Within MACE-MPA-0 (machine-learned potential), a (110)-oriented surface of Ti2CN [P4/mmm] (thickness t = 8.6 Å) is found to have an E_surf of 1.96 J m⁻². Sb2NbAsO10 [Amm2] was studied in PBEsol (remark: doubtful: it includes the strain energy of another functional's geometry), where its formation energy equals -1.46 eV/atom. A (111)-oriented surface of NiAl3 [Pm-3m] (thickness t = 6.7 Å) was studied in PBE, where its mean density of states in a window of roughly ±0.2 eV centred on EF equals 0.479 states/eV per atom. The (010) surface of In2AlGaP4 [Cm] (8.1 Å film) was studied in PBE, where its electron affinity equals 4.00 eV. Within revPBE, N-site Se (Se(N)) (next to 5 Hf and 1 Zr) in ZrHf5N6 [C2/m] (with 16.7% selenium) is found to have a mean density of states in a window of roughly ±0.4 eV centred on EF of 0.333 states/eV per atom. Within PBEsol, a neutral O monovacancy (V(O)) (site 1 of 9) in YLaO3 [P1] (30-atom supercell) is found to have a calculated maximum gap around the Fermi energy of 2.710 eV and a calculated electronic gap between occupied and empty levels of 0.354 eV. Within vdW-DF-cx, the (11-20) surface of delafossite CuInO2 [R-3m] (10.1 Å film) is found to have an electron affinity of 4.45 eV. Within PBEsol, a (100)-oriented surface of MnAs [Pnma] (thickness t = 5.4 Å) is found to have a mean NN distance of 2.417 Å, a film thickness measured between the outermost atomic centers of 5.068 Å and a minimum nearest-neighbour distance of 2.409 Å. A (110)-oriented surface of B2 AlIr [Pm-3m] (thickness t = 6.3 Å) was studied in PBE, where its electron work function equals 4.89 eV. A (10-10)-oriented surface of CrTi2N3 [P-3m1] (thickness t = 5.1 Å) was studied in LDA, where its mean density of states in a window of roughly ±0.2 eV centred on EF equals 0.483 states/eV per atom, its spin polarization around the Fermi energy equals 23.92 % and its max. atomic spin moment ms equals 0.771 μ_B. Within PBE, Hf-site Zr (Zr(Hf)) in FeB-type HfSi [Pnma] (1 of 16 replaced) is found to have a substitution energy of -0.27 eV. The neutral N interstitial (N(i)) in AgYLiP2 [P2/m] (30-atom supercell) was studied in PBEsol, where its mean density of states in a window of roughly ±0.4 eV centred on EF equals 0.335 states/eV per atom. Within EAM (force field), the (110) surface of CoNiAl2 [P4/mmm] (4.0 Å film) is found to have an E_surf of 2.57 J m⁻². Cs2Pd3Se4 [Fmmm] was studied in MACE-MPA-0 (machine-learned potential), where its formation energy equals -0.76 eV/atom. Ca4PAsI2 [C2/m] was studied in PBE, where its hole eff. mass (directional harmonic avg.) equals 0.657 m₀, its G_VRH equals 19.65 GPa and its isotropic Young's modulus in the Voigt–Reuss–Hill (VRH) scheme equals 48.94 GPa. Within rVV10, a two-dimensional (2D) nanosheet of orthorhombic GeS (number of layers: 4) (remark: doubtful) is found to have a hole eff. mass (directional harmonic avg.) of 2.574 m₀. Within SevenNet-l3i5+D3(BJ) (machine-learned potential), a sheet of Bi2PCl2I [Pmn21] (1 layer) is found to have a formation energy of -0.57 eV/atom. Si substituting for N (next to 1 B) in Ca3BN3 [P4/mmm] (1 in 12) was studied in PBE0 (remark: doubtful: the k-mesh, or the interpolation on it, may be too coarse), where its net magnetic moment of the simulation cell (spin only) equals 0.000 μ_B and its max. atomic spin moment ms equals 0.000 μ_B. Within r2SCAN+rVV10, Sb4SeSTe4 [Pm] is found to have a formation energy of -0.16 eV/atom. A (11-20)-oriented surface of PdAgAu2 [P-6m2] (thickness t = 8.7 Å) was studied in PBE, where its mean density of states in a window of roughly ±0.2 eV centred on EF equals 0.526 states/eV per atom. Experimentally, ZrNi (Cmcm) has a formation enthalpy of -101 kJ/mol, or -0.5234 eV/atom (298 K, direct synthesis calorimetry). B33 ZrNi [Cmcm] was studied in PW91, where its formation energy equals -0.48 eV/atom. Within PBEsol, neutral Ni on the Ge site (Ni(Ge)) in Ni6GeSi [P4/mmm] (32-atom supercell) (remark: doubtful) is found to have a mean density of states in a window of roughly ±0.4 eV centred on EF of 0.785 states/eV per atom and a spin polarization around the Fermi energy of -22.82 %. A sheet of GeSb2Te4 [R3m] (1 layer) was studied in rev-vdW-DF2, where its mean NN distance equals 2.980 Å, its vertical distance between the top and bottom atoms equals 11.15 Å and its a equals 4.233 Å. Sc-site In (In(Sc)) (site 1 of 3) in Sc5YN6 [P2/m] (1 of 10 replaced) was studied in LDA (remark: doubtful: it includes the strain energy of another functional's geometry), where its substitution energy equals 5.08 eV.